| formula | symmetry | experiment | functional | result |
|---|---|---|---|---|
| Cs₂HgSe₂ | Pbam, orthorhombic | a = 8.185, b = 10.33, c = 4.711 Å (single crystal, 100 K, single-crystal X-ray diffraction, on the paper's own axes) | r2SCAN-L | a-axis lattice constant 8.332 Å; unit cell dimension b 10.435 Å; c 4.789 Å |
| kesterite Cu₂ZnSnS₄ | - | a = 5.427, c = 10.84 Å (kesterite) | vdW-DF3-opt2 | a-axis lattice constant 5.428 Å; c 10.851 Å |
| cubic Lu₂O₃ | - | a = 10.391 Å | B3LYP | a-axis lattice constant 10.472 Å |
| GdPt | Pnma, orthorhombic | a = 7.164, b = 4.458, c = 5.574 Å (diffraction, on the paper's own axes) | revPBE | a-axis lattice constant 7.247 Å; unit cell dimension b 4.553 Å; c 5.682 Å |
| PrPt | Pnma, orthorhombic | - | r2SCAN0 | a-axis lattice constant 7.359 Å; unit cell dimension b 4.673 Å; c 5.708 Å |
| chalcopyrite AgGaTe₂ | - | a = 6.29, c = 11.95 Å (experiment) | r2SCAN+D3 | a-axis lattice constant 6.326 Å; c 12.046 Å |
| Cr₅B₃ | I4/mcm, tetragonal | a = 5.473, c = 10.079 Å (single crystal, 294 K, single-crystal X-ray diffraction) | r²SCAN | a-axis lattice constant 5.410 Å; c 9.862 Å |
| Th₂S₃ | Pnma, orthorhombic | a = 10.99, b = 3.96, c = 10.85 Å (diffraction, on the paper's own axes) | RPBE | a-axis lattice constant 10.929 Å; unit cell dimension b 3.950 Å; c 11.049 Å |
| Cs₃Bi₂I₆Cl₃ | P-3m1, trigonal | a = 8.244, c = 10.034 Å (trigonal layered <111> halide perovskite, 300 K, synchrotron powder XRD refinement) | r²SCAN | a-axis lattice constant 8.344 Å; c 10.110 Å |
| cubic Zr₃N₄ | - | a = 6.74 Å (cubic (c-Zr3N4)) | BLYP | a-axis lattice constant 6.916 Å |
| rhombohedral Sb | R-3m | a = 4.307, c = 11.273 Å (A7, 299 K) | rVV10 | a-axis lattice constant 4.425 Å; c 11.678 Å |
| body-centered cubic Ag₃PO₄ | - | a = 6.004 Å (cubic, X-ray diffraction) | HSE06+D3 | a-axis lattice constant 5.984 Å |
| EuCdGeS4 | Ama2 | - | r2SCAN+D3 | a-axis lattice constant 10.139 Å; unit cell dimension b 10.054 Å; c 6.445 Å |
| Rb₄Ge(P₂Se₆)₂ | Pca2₁, orthorhombic | a = 14.188, b = 7.357, c = 24.291 Å (293 K, diffraction, on the paper's own axes) | DFT-LDA | a-axis lattice constant 13.877 Å; unit cell dimension b 7.002 Å; c 23.695 Å |
| CaB₃O₃(OH)₅·4H₂O | P2₁/c, monoclinic | - | PBE0 | a-axis lattice constant 8.401 Å; unit cell dimension b 12.188 Å; c 10.641 Å; β 113.99 deg |
| Yb₂Ni₁₂P₇ | P-6, hexagonal | a = 9.051, c = 3.658 Å (diffraction) | r2SCAN+D4 | a-axis lattice constant 8.957 Å; c 3.613 Å |
| lacunar spinel GaV₄S₈ | F-43m, cubic | a = 9.661 Å (diffraction) | GGA-PBEsol | a-axis lattice constant 9.508 Å |
| β-AgI | P6₃mc, hexagonal | a = 4.58, c = 7.49 Å (hexagonal, X-ray diffraction) | rVV10 | a-axis lattice constant 4.668 Å; c 7.671 Å |
| B32 LiAl | - | a = 6.36 Å (B32 (NaTl type)) | GGA-PBEsol | a-axis lattice constant 6.321 Å |
| Mo₃Sb₇ | Im-3m, cubic | a = 9.559 Å (cubic Ir3Ge7-type, single crystal, X-ray diffraction) | MS2 | a-axis lattice constant 9.555 Å |
| zinc-blende CuCl | - | a = 5.406 Å (γ, cubic, 298 K) | GGA-PBE | a-axis lattice constant 5.423 Å |
| Rb₂CO₃ | P2₁/c, monoclinic | - | MS2 | a-axis lattice constant 5.852 Å; unit cell dimension b 9.980 Å; c 7.516 Å; β 97.21 deg |
| Cs₂CuCl₄ | Pnma, orthorhombic | a = 9.76, b = 7.609, c = 12.397 Å (diffraction, on the paper's own axes) | r²SCAN | a-axis lattice constant 9.832 Å; unit cell dimension b 7.632 Å; c 12.358 Å |
| C11b Hf₂Cu | - | a = 3.164, c = 11.153 Å (C11b) | rev-vdW-DF2 | a-axis lattice constant 3.157 Å; c 11.065 Å |